HSE06 hybrid DFT gives Ir1 Ti1 (Cmmm) an average volume per atom of 14.7 A^3/atom. Experimentally, Ir1 Ti1 (P4/mmm) has a volume of 15.21 Å³/atom (diffraction).
HSE06 hybrid DFT gives Cr2Tl (I4/mmm) an average volume per atom of 14.7 A^3/atom.
r2SCAN meta-GGA predicts that Ga2 Ta1 Ti4 V1 (I4/mmm) has an average volume per atom of 16.0 A^3/atom.
DFT (PBEsol) gives F5 K1 Zr1 (Immm) (ε_biax = -0.5% in the (001) plane) an average volume per atom of 20.1 A^3/atom. As measured, unstrained F5 K1 Zr1 (P-1) has a volume of 13.64 Å³/atom (293 K, diffraction).
PET-OMAD-S (machine-learned potential) gives Al6 As4 P1 Sb1 (Pmm2) an average volume per atom of 23.4 A^3/atom.
DFT (PBEsol) predicts that Hg1 Mg3 O4 (Imm2) has an average volume per atom of 12.6 A^3/atom.
r2SCAN+D3(BJ) predicts that Cd2Sn3O8 (C2/m) has an average volume per atom of 13.4 A^3/atom.
PET-MAD-S 1.6+D3(BJ) (machine-learned potential) gives Mo2 S2 Se4 W1 (Cm) an average volume per atom of 19.7 A^3/atom.